Computed values

- trigonal Ru3Ca2NaO9 in P-3c1: DFT (r2SCAN) (remark: the magnetic order is undecided) largest atomic magnetic moment 1.30 Bohr magnetons, μ_0M_s 0.48 T, absolute DOS spin polarization at E_F 100 %
- monoclinic WCuBa2O6 in C2/c: DFT (r2SCAN) largest atomic magnetic moment 0.68 Bohr magnetons, μ_0M_s 0.00 T, E(lowest non-FM order) − E(FM) -8 meV per magnetic atom
- trigonal FeLiS2 in P3m1: DFT (r2SCAN) largest atomic magnetic moment 3.47 Bohr magnetons, μ_0M_s 0.00 T, E(lowest non-FM order) − E(FM) -242 meV per magnetic atom
- monoclinic Ru2BaO5F2 in C2: DFT (r2SCAN) largest atomic magnetic moment 1.19 Bohr magnetons, μ_0M_s 0.00 T, E(lowest non-FM order) − E(FM) -252 meV per magnetic atom
- orthorhombic PdFeAgF6 in Pmma: r2SCAN+U largest atomic magnetic moment 4.02 Bohr magnetons, μ_0M_s 0.00 T, E(lowest non-FM order) − E(FM) -161 meV per magnetic atom
- Gd2PuO6 in Immm: DFT (r2SCAN) largest atomic magnetic moment 6.85 Bohr magnetons, μ_0M_s 1.61 T, E(lowest non-FM order) − E(FM) 2 meV per magnetic atom
- rhombohedral Fe3CoO6 in R3: r2SCAN+U largest atomic magnetic moment 3.89 Bohr magnetons, μ_0M_s 0.60 T, E(lowest non-FM order) − E(FM) -167 meV per magnetic atom
- 6H-MnRbCl3: r2SCAN+U largest atomic magnetic moment 4.46 Bohr magnetons, μ_0M_s 0.00 T, E(lowest non-FM order) − E(FM) -33 meV per magnetic atom; vs experiment: MnRbCl3 (phase not stated): ordered moment = 3.9 μB (for Mn, 4.2 K, from (100)+(003)+(101) magnetic lines, neutron diffraction)
- tetragonal FeMn2Si in I-4m2: DFT (r2SCAN) largest atomic magnetic moment 3.18 Bohr magnetons, μ_0M_s 0.30 T, absolute DOS spin polarization at E_F 18 %, E(lowest non-FM order) − E(FM) -136 meV per magnetic atom
- rhombohedral Co2Fe2Ge in R-3m: DFT (r2SCAN) largest atomic magnetic moment 2.85 Bohr magnetons, μ_0M_s 1.72 T, absolute DOS spin polarization at E_F 24 %, E(lowest non-FM order) − E(FM) 133 meV per magnetic atom
- cubic ZnCo4Mg in F-43m: DFT (r2SCAN) largest atomic magnetic moment 1.86 Bohr magnetons, μ_0M_s 1.02 T, absolute DOS spin polarization at E_F 60 %, E(lowest non-FM order) − E(FM) 149.5 meV per magnetic atom
- K3NaFeCl6 in C2/m: r2SCAN+U+rVV10 (remark: the magnetic order is undecided) largest atomic magnetic moment 3.55 Bohr magnetons, μ_0M_s 0.11 T
- orthorhombic BeEuCs4Te4 in I222: DFT-PBE largest atomic magnetic moment 6.85 Bohr magnetons, μ_0M_s 0.17 T, E(lowest non-FM order) − E(FM) 0.0 meV per magnetic atom
- cubic IrFe2Si in P-43m: DFT (r2SCAN) largest atomic magnetic moment 2.96 Bohr magnetons, μ_0M_s 1.23 T, absolute DOS spin polarization at E_F 39 %, E(lowest non-FM order) − E(FM) 153 meV per magnetic atom
- orthorhombic PtLa4BaSi4 in Cmcm: DFT (r2SCAN) largest atomic magnetic moment 0.17 Bohr magnetons, μ_0M_s 0.00 T, absolute DOS spin polarization at E_F 0.0 %, E(lowest non-FM order) − E(FM) -8 meV per magnetic atom
- rhombohedral Cd5Mn3K2P6 in R3m: r2SCAN+rVV10 (remark: the magnetic order is undecided) largest atomic magnetic moment 4.10 Bohr magnetons, μ_0M_s 0.16 T, E(lowest non-FM order) − E(FM) -316.6 meV per magnetic atom
- triclinic MoBrCl3 in P-1: r2SCAN+U+rVV10 largest atomic magnetic moment 1.43 Bohr magnetons, μ_0M_s 0.00 T, E(lowest non-FM order) − E(FM) -3 meV per magnetic atom
- monoclinic Cs3Fe4P4O16 in Pm: DFT (r2SCAN) (remark: the magnetic order is undecided) largest atomic magnetic moment 3.45 Bohr magnetons, μ_0M_s 0.20 T, absolute DOS spin polarization at E_F 30 %, E(lowest non-FM order) − E(FM) -2 meV per magnetic atom
- monoclinic Li2CuO4 in P2/m: DFT-PBE largest atomic magnetic moment 0.28 Bohr magnetons, μ_0M_s 0.00 T, absolute DOS spin polarization at E_F 65 %, E(lowest non-FM order) − E(FM) -19 meV per magnetic atom
- tetragonal CeSi2 in I41/amd: DFT (r2SCAN) largest atomic magnetic moment 0.81 Bohr magnetons, μ_0M_s 0.17 T, absolute DOS spin polarization at E_F 14 %
- beta-FeBiO3: hybrid DFT (HSE06) largest atomic magnetic moment 4.00 Bohr magnetons, μ_0M_s 0.00 T, E(lowest non-FM order) − E(FM) -181 meV per magnetic atom; vs experiment: FeBiO3 (R3c): saturation magnetisation = 0.0013 T (298 K, approximate, epitaxial film of an antiferromagnet); FeBiO3 (R3c): ordered moment = 3.9 μB (for Fe, give or take 0.2, including the spin that spreads onto neighbouring oxygen, at 5 K, by inelastic neutron scattering, on a single crystal)
- LiMnCl4 in Fdd2: r2SCAN+U+rVV10 largest atomic magnetic moment 3.77 Bohr magnetons, μ_0M_s 0.37 T, E(lowest non-FM order) − E(FM) 6 meV per magnetic atom
- BaLuCuFeO5 in P4mm: r2SCAN+U largest atomic magnetic moment 3.72 Bohr magnetons, μ_0M_s 0.00 T, E(lowest non-FM order) − E(FM) -122 meV per magnetic atom
- monoclinic MnCoSe2 in Pc: r2SCAN+rVV10 largest atomic magnetic moment 3.93 Bohr magnetons, μ_0M_s 0.00 T, E(lowest non-FM order) − E(FM) -191 meV per magnetic atom